PBE run on Mg6S4SeTe (space group P3, No. 143) finished: computed bandgap = 2.7 eV
HSE06 run on HfTi3O8 (space group P2/m) finished: computed bandgap = 3.6 eV
PBE run on Cr3N4Ta3W2 (space group P4mm, No. 99), -1.2% (001) biaxial strain finished: computed bandgap = 0.0 eV
PBE0@PBE run on WSeTe, sheet, -2% biaxial strain in its plane finished: computed bandgap = 2.6 eV
PW91 run on Hf3Mo2N5 (space group Immm, No. 71), at the lattice parameters of Hf3Ti2N5 finished: computed bandgap = 0.0 eV
r²SCAN0 run on NbP (space group I4_1md, No. 109), +1.5% (110) biaxial strain finished: computed bandgap = 0.0 eV [observed: unstrained NbP (non-centrosymmetric tetragonal, I41md): band gap = 0 eV (metallic, no gap)]
r²SCANh run on Cs2F6InRb (space group Fm-3m, No. 225) finished: computed bandgap = 7.3 eV
HSE06 run on La2ScTaO7 (space group Cmmm) finished: computed bandgap = 4.2 eV